* C18H9Cl2N3O3 in P-1: r²SCAN+rVV10 shifted to the HSE06 gap refractive index at 589 nm (at 46° from b) 1.63, refractive index at 589 nm (at 21° from c) 1.83, refractive index at 589 nm (at 46° from a) 2.03
* CaAg9Bi2 in R-3m: r2SCAN computed band gap 0.00 eV
* CsBa2Cr2F11 in I4/mmm: r²SCAN+U electron density of states mass 4.4 m_e, effective density of conduction states at 300 K 2.3e+20 per cm³, distance to the next conduction band of its spin 0.21 eV, hole density of states mass 28 m_e, effective density of valence states at 300 K 3.7e+21 per cm³, distance to the next valence band of its spin 0.00 eV
* FeGa4 in Im-3m: r2SCAN site moments (Fe) 1.91 μB
* La2MgRhO6 in P-1: HSE06 computed least direct gap 1.47 eV
* MnNbTe5 in P21/m: r²SCAN+rVV10 computed band gap with spin-orbit coupling 0.00 eV
* Ni2SiO4 in Fd-3m: r²SCAN+U largest spin moment within a sphere 1.70 μB, best other order less best altermagnet -11 meV per magnetic atom [observed: Ni2SiO4 (Pnma): ordered moment 2.08 μB (for Ni, 2 K, neutron powder diffraction)]
* Mg3AuGa in C2/m: r2SCAN wavelength (dip in reflectance) 650 nm, reflectance (dip in reflectance) 69 %
* MgNi3Zn4 in P4/mmm: r2SCAN mean Bader basin volume (Mg) 5.3 Å³, mean Bader basin volume (Ni) 13.8 Å³, mean Bader basin volume (Zn) 13.6 Å³
* KLaGeSe4 in P21: r²SCAN+rVV10 bulk modulus 23 GPa
* SrPbMnCl6 in P-31c: r²SCAN+U+rVV10 shifted to the HSE06 gap refractive index at long wavelengths 1.85, electronic permittivity 3.42, refractive index at 589 nm 1.89, birefringence at long wavelengths 0.032, birefringence at 589 nm 0.033, Abbe number 27
* Y2NpPuO8 in Pmmm: r2SCAN nearest neighbours (Np–O) 2.17 Å, nearest neighbours (Pu–O) 2.30 Å, nearest neighbours (Y–O) 2.31 Å
* Sr2Pd3CuSb4 in P-4m2: r2SCAN quadrupole coupling size (Cu) 1.95 MHz, highest NQR line (Cu) 0.976 MHz
* AgMnP2O7 in P21/c: r²SCAN+U site moments (Mn) 3.39 μB
* Sr2Cu5Al5 in Pmmm: r2SCAN resistivity times mean free path along worst axis 16.0 ×10⁻¹⁶ Ω m²
* LaPdIn4 in Cmcm: r2SCAN mean Bader charge (La) 1.40 e, mean Bader charge (Pd) -1.02 e, mean Bader charge (In) -0.10 e
* Sc2InN in Cmcm: r2SCAN log moment slope with log volume 0.24, hydrostatic bulk modulus 105 GPa
* Na2CuRhF8 in C2/m: r²SCAN+U energy above hull 24 meV/atom, density 3.82 g/cm³
* AlZr6N4 in Cmcm: r2SCAN elastic constant (C11) 318 GPa, elastic constant (C12) 125 GPa, elastic constant (C13) 120 GPa, elastic constant (C22) 315 GPa, elastic constant (C23) 128 GPa, elastic constant (C33) 319 GPa
* Ni7Pd3 in C2/m: r2SCAN states at the Fermi level 1.15 per eV per atom
* Zr-umbite (K2ZrSi3O9·H2O): r2SCAN mean Bader basin volume (K) 21.0 Å³, mean Bader basin volume (Zr) 10.0 Å³, mean Bader basin volume (H) 1.8 Å³, mean Bader basin volume (Si) 2.8 Å³, mean Bader basin volume (O) 17.7 Å³
* NaGaH3BP2O10 in C2/c: r2SCAN elastic constant (C46) -6.7 GPa
* Sc4N in C2/c: r2SCAN magnetic moment 0.00 μB/atom
* C13H9FN2O4 in P21: r²SCAN+rVV10 nearest neighbours (H–N) 1.02 Å, nearest neighbours (C–H) 1.08 Å, nearest neighbours (C–O) 1.20 Å, nearest neighbours (C–N) 1.37 Å, nearest neighbours (C–C) 1.38 Å, nearest neighbours (C–F) 1.40 Å